r2SCAN+D3(BJ) predicts that Sn2S3Te (P-3m1) has a volume of 25.7 Å³/atom. B3LYP+SOC predicts that monoclinic Zn$_3$Mg$_3$GeO$_8$ (C2/m, no. 12) has a calculated VBM–CBM gap of 4.34 eV. HSE predicts that tetragonal W$_5$V$_3$ (P4/mmm, no. 123) has a volume of 14.7 Å³/atom. HSE06+D3(BJ) predicts that MgZn2Cl6 (C2/m) (on the lattice of MgCd2Cl6) has a calculated E$_g$^dir of 5.338 eV. r²SCAN gives orthorhombic Ta$_2$CdO$_6$ (Imm2, no. 44) (on the lattice of ZnTa2O6) an average distance from each atom to its closest neighbor of 1.947 angstrom and a Cd-site bond length averaged over the 5 nearest neighbours of 2.231 angstrom. optB86b-vdW predicts that triclinic V$_2$Cu$_3$O$_8$ (P-1, no. 2) (remark: doubtful: it includes the strain energy of another functional's geometry) has a formation energy per atom of -1.61 eV per atom. GGA-PBEsol gives tetragonal Cu$_2$ZrSc$_3$ (P4/mmm, no. 123) (-2.4% biaxial strain in the (001) plane) a volume of 18.1 Å³/atom. GGA-PBEsol predicts that L12 Al$_3$Nb has a λ of 0.868 and an electron mean free path (EMFP) at room temperature of 3.628 nm. GGA-PBEsol predicts that rhombohedral InScRb$_2$Br$_6$ (R-3, no. 148) (remark: doubtful) has an electron effective mass of 0.99 m_0. r²SCAN gives orthorhombic NiRbCsO$_2$ (Cmcm, no. 63) (remark: doubtful) an orientationally averaged effective hole mass (harmonic average) of 1.934 m_0. r²SCAN gives monoclinic Pb$_5$SrSi$_2$Cl$_4$ (C2/m, no. 12) a mean separation ⟨d⟩ between strontium and its 6 closest neighbors of 3.028 angstrom and a mean separation ⟨d⟩ between lead and its 6 closest neighbors of 3.182 angstrom. HSE06+D3(BJ) gives monoclinic NbS$_2$ (C2/m, no. 12) an electronic DOS in a window of about ±0.4 eV centered on the Fermi energy of 0.403 states/eV per atom. GGA-PBEsol predicts that rhombohedral Sn$_2$PbSrO$_6$ (R3, no. 146) (-1.6% uniaxial strain along [0001]) (remark: without LO-TO splitting) has a highest-frequency Γ mode without LO–TO splitting of 586 cm-1. AM05 gives tetragonal CuV$_2$Si (P4/mmm, no. 123) (on the lattice of V2CuAl) (remark: doubtful) an average electron speed at the Fermi level of 3.665 10⁵ m/s. r²SCAN predicts that tetragonal InNbTa$_2$ (P4/mmm, no. 123) has a formation energy per atom of -0.01 eV per atom. MS1 gives hexagonal InZrTi (P6$_3$/mmc, no. 194) an electronic DOS in a window of about ±0.2 eV centered on the Fermi energy of 1.101 states/eV per atom. LDA gives hexagonal LiO (P-62m, no. 189) a calculated VBM–CBM gap of 1.74 eV. In experiments on LiO (P63/mmc), the optical gap is 3.0 eV (powder, 295 K, UV/Vis diffuse reflectance). LDA predicts that orthorhombic GaNiMo (Imma, no. 74) (remark: doubtful: it includes the strain energy of another functional's geometry) has a formation energy per atom of -0.26 eV per atom. r²SCAN gives rhombohedral Li2TlAsBr6 (R-3) an electron effective mass of 0.66 m_0. rVV10 predicts that GaCl (Cmcm) (+0.8% uniaxial strain along [001]) has an E$_{strained}$ − E$_{unstrained}$ of 0.201 meV atom⁻¹ and a tension-positive uniaxial stress of 0.330 GPa. SevenNet-0 (machine-learned potential) predicts that monoclinic AlZr$_2$N (C2/m, no. 12) has a highest Γ-point phonon frequency of the simulation cell of 447.8 cm-1. r²SCAN gives cubic SnAgPdHf (F-43m, no. 216) a volume of 18.4 Å³/atom. r2SCAN+rVV10 gives trigonal TlSiTe$_3$ (P-31m, no. 162) (remark: without LO-TO splitting) a highest-frequency Γ mode without LO–TO splitting of 457 cm-1. HSE gives Cs2AgI (R3m) a volume of 60.0 Å³/atom. MACE-MPA-0 (machine-learned potential) gives orthorhombic Rh$_3$TiSc$_2$ (Cmmm, no. 65) (remark: without LO-TO splitting) a highest-frequency Γ mode without LO–TO splitting of 231 cm-1. HSE gives K2LiIrCl6 (I4/m) a C$_{13}$ of 19.97 GPa, a C$_{33}$ of 30.06 GPa, a C$_{44}$ of 9.02 GPa, a ν$_{VRH}$ of 0.336, an aggregate compressional wave velocity V$_P$ of 3.313 km/s and a v$_t$ (polycrystal) of 1.647 km/s. HSE gives orthorhombic Au$_4$Rb$_4$Se$_2$TeS (Imm2, no. 44) a mean separation ⟨d⟩ between sulfur and its 2 closest neighbors of 2.317 angstrom. GGA-PBEsol gives orthorhombic MgSiAsP (I2$_1$2$_1$2$_1$, no. 24) a lowest zone-center optical phonon frequency (negative if imaginary) of 90.25 cm-1. EAM (force field) predicts that WPdPt (Cmcm) (+2.4% biaxial strain in the (100) plane) has an E$_{strained}$ − E$_{unstrained}$ of 15.68 meV atom⁻¹ and an avg. in-plane stress (+ = tension) of 6.379 GPa. HSE predicts that orthorhombic AlGaAsSb (Pmc2$_1$, no. 26) (+1% biaxial strain in the (100) plane, other dimensions held) has a calculated E$_g$^dir of 0.788 eV, an E$_{strained}$ − E$_{unstrained}$ of 2.498 meV atom⁻¹ and an avg. in-plane stress (+ = tension) of 1.511 GPa. TM predicts that hexagonal Cu$_3$BaB$_2$ (P6/mmm, no. 191) (remark: doubtful: it includes the strain energy of another functional's geometry) has a formation energy per atom of 0.33 eV per atom. r²SCAN gives hexagonal Mn$_2$CuAgO$_4$ (P-6m2, no. 187) (remark: not the ground state) a lowest zone-center optical phonon frequency (negative if imaginary) of -68.11 cm-1.